First-principles data

| crystal | symmetry | system | functional | remark | result | experimental value |
|---|---|---|---|---|---|---|
| lithium zinc indium phosphide (LiZnIn$_3$P$_4$) | P$\bar{4}$m2 | - | DFT (r2SCAN) | - | theoretical electronic band gap 1.13 eV | - |
| TiFeCoGa intermetallic | F$\bar{4}$3m | - | hybrid DFT (HSE06) | - | theoretical direct gap E$_g$^dir 1.04 eV | - |
| strontium copper oxide (Sr$_3$Cu$_2$O$_5$) | Immm | - | DFT (r2SCAN) | - | largest atomic magnetic moment 0.47 μ_B; μ$_{0M}$ 0.00 T; energy of the lowest non-ferromagnetic order relative to the ferromagnetic state -79 meV per magnetic atom | - |
| BeB$_2$F$_8$ | C2 | - | DD-r2SCANH | - | DD-r²SCANH E$_g$(min. direct) − E$_g$(fundamental) 0.02 eV | - |
| thorium iron arsenide (ThFe$_4$As$_{12}$) | Im$\bar{3}$ | - | DFT (r2SCAN) | - | D$_{calc}$ 7.93 g cm⁻³; formation energy ΔE$_{cp}$ relative to the most competing phases -30 meV/atom; energy of cohesion 3.81 eV/atom | - |
| Mg2AsI | R-3m | - | DFT (r2SCAN) | - | formation enthalpy -0.87 eV/atom | - |
| CrNi7C | F-43m | - | DFT (PBE) | - | formation enthalpy 0.07 eV/atom | - |
| chromium oxide (CrO) | R$\bar{3}$m | - | DFT (r2SCAN) | - | D$_{calc}$ 4.99 g cm⁻³; formation energy ΔE$_{cp}$ relative to the most competing phases 111 meV/atom; energy of cohesion 5.08 eV/atom; DOS at the Fermi level 0.02 per eV per atom | - |
| IrPSe | Pca2$_1$ | start: HSE06 | G0W0@HSE06 | - | lowest direct QP gap from one-shot GW starting from HSE06 2.89 eV; E$_g$^dir − E$_g$ (HSE06+G0W0) 0.78 eV | - |
| Be$_{11}$CAs$_6$ | R3 | - | r2SCAN+rVV10 | - | average volume per atom 13.1 Å³/atom | - |
| zirconium niobium silicide (Zr$_2$Nb$_3$Si$_4$) | P4$_1$2$_1$2 | - | DFT (r2SCAN) | - | formation enthalpy -0.92 eV/atom | - |
| K$_3$ScP$_2$O$_8$ | P$\bar{3}$ | - | r2SCAN+rVV10 | - | total magnetic moment per atom 0.00 Bohr magnetons per atom | - |
| MgMnAl | Imma | - | DFT (r2SCAN) | - | average volume per atom 17.2 Å³/atom | - |
| Mn2FeMoO6 | R3 | - | r2SCAN+U | - | formation enthalpy -1.93 eV/atom | - |
| Li2CaThSe4 | Pm | - | DFT (r2SCAN) | - | formation enthalpy -1.85 eV/atom | - |
| ZrNbO3N | P21 | - | r2SCANh | - | theoretical electronic band gap 3.60 eV | - |
| Ti$_6$Os$_2$Zn intermetallic | I4/mmm | - | r2SCAN+rVV10 | - | total magnetic moment per atom 0.00 Bohr magnetons per atom | - |
| SnAsPS | Pmn21 | - | hybrid DFT (HSE06) | - | theoretical electronic band gap 0.95 eV | - |
| barium gadolinium copper telluride (BaGdCuTe$_3$) | Cmcm | - | DFT (PBE) | - | D$_{calc}$ 6.38 g cm⁻³; formation energy ΔE$_{cp}$ relative to the most competing phases -51 meV/atom; energy of cohesion 4.00 eV/atom | - |
| Hf3SnN | Pm-3m | - | r2SCAN+rVV10 | - | average volume per atom 17.6 Å³/atom | - |
| NiK$_2$IO$_6$ | P1 | - | r2SCAN+U | the magnetic order is undecided | total magnetic moment per atom 0.10 Bohr magnetons per atom | - |
| La$_5$Pb$_3$ intermetallic | P6$_3$/mcm | nonmagnetic calculation | DFT (PBE) | - | D$_{calc}$ 7.68 g cm⁻³; energy of cohesion 4.31 eV/atom; DOS at the Fermi level 1.17 per eV per atom | - |
| radium titanium oxide (RaTiO$_3$) | P6$_3$/mmc | - | DFT (r2SCAN) | - | total magnetic moment per atom 0.00 Bohr magnetons per atom | - |
| rubidium molybdenum fluoride (RbMoF$_6$) | P4$_2$/mcm | - | DFT (PBE) | - | average volume per atom 19.6 Å³/atom | - |
| thallium copper sulfide (Tl$_2$Cu$_8$S$_7$) | I$\bar{4}$m2 | - | r2SCAN+rVV10 | - | D$_{calc}$ 6.35 g cm⁻³; formation energy ΔE$_{cp}$ relative to the most competing phases 2 meV/atom; energy of cohesion 3.81 eV/atom; DOS at the Fermi level 0.62 per eV per atom | - |
| Sr3As2S | P-62m | - | DFT (PBE) | - | total magnetic moment per atom 0.00 Bohr magnetons per atom | - |
| LuOF | P2$_1$/m | - | hybrid DFT (HSE06) | - | theoretical direct gap E$_g$^dir 6.34 eV; D$_{calc}$ 8.60 g cm⁻³; formation energy ΔE$_{cp}$ relative to the most competing phases 24 meV/atom | - |
| ferroelectric TaLiO$_3$ | R3c | - | DFT (PBE) | - | formation enthalpy -2.71 eV/atom | formation enthalpy -1419.2 kJ/mol (hexagonal, 298 K) |
| BaYCo2O5 | P4mm | - | r2SCAN+U | - | formation enthalpy -2.39 eV/atom | BaYCo2O5 (P4/mmm): formation enthalpy -2044 kJ/mol (with 5.018 oxygen atoms per formula unit, at 298 K, by solution calorimetry) |
| SrSmIr | Pbcm | - | DFT (r2SCAN) | - | D$_{calc}$ 8.07 g cm⁻³; formation energy ΔE$_{cp}$ relative to the most competing phases -2 meV/atom; DOS at the Fermi level 0.31 per eV per atom | - |
| iron antimonide (FeSb$_3$) | Im$\bar{3}$ | - | DFT (r2SCAN) | - | theoretical electronic band gap 0.00 eV | FeSb3 (skutterudite, Im-3): band gap 0.02 eV (approximate, from transport; annealed multilayer film, electrical transport) |
| thallium bismuth fluoride (TlBiF$_4$) | I4$_1$/amd | - | DFT (r2SCAN) | - | formation enthalpy -2.33 eV/atom | - |